DFT results

crystal & space group & case & measured & method & mean atomic volume [Å3/atom] \\
\hline
NaMgAs & P4/nmm & - & volume 23.18 Å³/atom (diffraction) & r²SCAN+D4 & 22.6 \\
MgZn2Te3 & P63mc & - & - & PBE+D3(BJ) & 29.6 \\
rock-salt NaCl & Fm3̄m, No. 225 & - & volume 22.42 Å³/atom (295 K, diffraction) & RPBE & 24.9 \\
A15 Mo₃Ge & Pm3̄n, No. 223 & - & - & DFT (LDA) & 14.6 \\
TiGeO₄ & R3̄m, No. 166 & - & - & PET-OMat-S (machine-learned potential) & 23.1 \\
SrCaTa2O6 & Imm2 & - & - & DFT-PBEsol & 12.6 \\
Ba2TiZrO6 & Fm-3m & - & - & MACE-MPA-0+D3(BJ) (machine-learned potential) & 14.0 \\
Ga₃PAsSb & Imm2, No. 44 & under uniaxial strain of -1.2% in the [001] direction & - & DFT-PBEsol & 23.5 \\
ThBi2 & P4/nmm & at 4 GPa & ThBi2 (P4/nmm) at ambient pressure: volume 31.27 Å³/atom (diffraction) & DFT-r2SCAN & 30.6 \\
Hg₂Cd₄SeTe₅ & P3m1, No. 156 & biaxial ε_∥ = +2.4%, (0001) plane & - & Stillinger-Weber (force field) & 33.8 \\
layered perovskite MoSr₂O₄ & I4/mmm, No. 139 & - & - & optB88-vdW & 14.4 \\
Sr₂RuSnO₆ (strontium ruthenium tin oxide) & C2/m, No. 12 & under uniaxial strain of +1% in the [001] direction & - & DFT-PBE & 13.2 \\